DFT results

formula & symmetry & functional & remark & polycrystalline longitudinal elastic wave velocity v_l [km/s] & v_t (polycrystal) [km/s] & Θ_D (elastic) [K] & experiment \\
\hline
monoclinic BaSrNH & Cm & PBEsol & - & 3.752 & 2.174 & 263.1 & - \\
LiCdInTeSe2 & P1 & PBEsol & - & 3.169 & 1.600 & 175.0 & - \\
monoclinic In2Al3P5 & C2 & r2SCAN & - & 6.377 & 3.578 & 420.4 & - \\
YScAuAg & F-43m & PET-MAD-S 1.6 (machine-learned potential) & - & 3.757 & 1.766 & 212.1 & - \\
cubic PdPS & P213 & PET-OMat-S (machine-learned potential) & - & 5.259 & 2.646 & 344.4 & - \\
cubic MgTaRuIr & F-43m & PBEsol & - & 5.375 & 3.005 & 404.1 & - \\
orthorhombic Pb2Sb2O4ICl & Amm2 & PBEsol & - & 3.219 & 1.767 & 215.7 & - \\
Ru3Co2Ni2 & Cm & PBEsol & - & 6.523 & 3.634 & 531.3 & - \\
Pt7ZnCu & P312 & PBEsol & - & 4.410 & 2.110 & 289.8 & - \\
orthorhombic Sc3Ni3LiZn2Al3 & Imm2 & PBEsol & - & 5.944 & 3.206 & 438.6 & - \\
orthorhombic Mg2ZnNiO4 & Cmmm & PBEsol & not the ground state & 7.691 & 4.347 & 684.3 & - \\
orthorhombic Fe5Co6Ga & Immm & PBEsol & - & 6.306 & 3.411 & 508.3 & - \\
orthorhombic Mg2Co4AsP3 & Amm2 & r2SCAN & - & 6.458 & 3.350 & 473.9 & - \\
orthorhombic K2TeIBr3 & Fmm2 & PBEsol & - & 2.196 & 1.206 & 120.2 & - \\
Heusler HfPd2Sn & Fm-3m & MACE-MPA-0 (machine-learned potential) & - & 4.128 & 1.862 & 238.6 & HfPd2Sn (I4/mmm): Debye temperature = 171 K (polycrystal, calorimetric, T³ term of the low-temperature specific heat) \\
cubic CaGeO3 perovskite & - & HISS & - & 8.924 & 5.247 & 798.0 & CaGeO3 (perovskite, Pnma): longitudinal speed of sound = 8.15 km/s, transverse speed of sound = 4.59 km/s (isotropic aggregate) \\